First-principles data

Crystal & Symmetry & Case & Functional & Remark & Calculated energy gap [eV] & observed \\
\hline
Ba4SbTe2Cl & I4/mmm & - & r²SCAN & - & 0.91 & - \\
InAl2PAs2 & I-4m2, No. 119 & -1% uniaxial deformation along [110] & HSE & - & 1.97 & - \\
Mg3RhGa2 & Immm, No. 71 & -2% uniaxial deformation along [100] & HSE & doubtful: it relaxed to a cell whose proportions differ from the given one's by over 8% & 0.00 & - \\
HfRuFeSi & Imm2, No. 44 & - & HSE & - & 1.55 & - \\
ordered Cs0.25Rb0.75I2 & Cm, No. 8 & - & HSE & - & 1.69 & - \\
GdNbO4 & P2/c & - & HSE & - & 4.99 & GdNbO4 (monoclinic fergusonite, C2/c): band gap 4.93 eV (powder, UV-vis diffuse reflectance) \\
Na2MgSiS4 & I-42m & - & DD-r2SCANH & - & 5.31 & - \\
TiNbCuAl3 & R3m, No. 160 & - & SCAN+rVV10 & - & 0.00 & - \\
germanium ditelluride (GeTe2) & P41212, No. 92 & - & r2SCAN-L & - & 0.54 & GeTe2 (amorphous): optical gap 0.85 eV (film, as-deposited by vacuum evaporation, Tauc plot) \\
PbGe2Te3 & Cm, No. 8 & biaxially strained by +2% in the (001) plane & HSE & - & 0.78 & - \\
NbRh & P2/m, No. 10 & - & r2SCAN+D3(BJ) & - & 0.00 & NbRh (L1_0, P4/mmm): band gap 0 eV (a metal, no gap) \\
TiClI3 & P63mc & at 6 GPa & rVV10 & - & 1.12 & - \\
BaAuCu & P-6m2, No. 187 & - & HSE & - & 0.00 & - \\
ordered Hf0.5Zr0.5Cu2 & F-43m, No. 216 & - & HSEsol & - & 0.00 & - \\
Y2ScPt6Pd3 & C2/m & +1.5% biaxial strain in the (010) plane & GGA-PBEsol & - & 0.00 & - \\
Sr2MgAs2 & Cmc21, No. 36 & - & HSE & - & 1.85 & - \\
CaPbSSe & R3m & - & HSE & - & 2.20 & - \\
ordered Ga0.4Al0.6N & R3m, No. 160 & biaxially strained by -3.6% in the (0001) plane & GW (G0W0 from r2SCAN) & - & 4.13 & Ga0.4Al0.6N (alloy, wurtzite, P63mc): band gap 4.72 eV (film, 295 K, optical transmission) \\
ScSbSe & P4/nmm & +3% uniaxial strain along [001] & HISS+SOC & - & 0.00 & - \\
Mn3FeNi2 & P4/mmm, No. 123 & biaxially strained by -1.5% in the (110) plane & GGA-PBEsol & - & 0.00 & - \\
BeMgZn2Te4 & P-42m, No. 111 & - & LDA (VWN) & - & 1.51 & - \\
ordered Zr0.25Ti0.75S2 & R-3m, No. 166 & at a pressure of 6 GPa & HISS & - & 0.39 & - \\
LaSc5N6 & P-3m1, No. 164 & - & HSE12s+SOC & - & 0.50 & - \\
Pb2Zn3S2Se3 & R3m, No. 160 & using the Hg2Zn3S2Se3 cell parameters & HSE & - & 1.21 & - \\
ordered Sc0.8Ga0.2N & Immm, No. 71 & - & LDA & - & 0.27 & - \\
ordered Ga2S2Te0.5Se0.5 & Imm2, No. 44 & - & LDA & - & 1.87 & - \\
ordered Sn0.25Si0.75 & Pmmn, No. 59 & - & GW (G0W0 from r2SCAN) & - & 0.87 & - \\
CaBi2O6 & P-31m & - & WC & - & 1.15 & - \\
Sn3TeSe5 & R3, No. 146 & biaxially strained by -0.75% in the (0001) plane & HSE & - & 0.94 & - \\
PbHg2ZnS4 & Pmm2, No. 25 & - & HSE & - & 1.34 & - \\
Si6GeC5 & P31m, No. 157 & - & GLLB-SC & - & 2.65 & - \\
GeTiO4 & Cmmm, No. 65 & using the GeSiO4 cell parameters & DD-PBE0 & - & 3.27 & - \\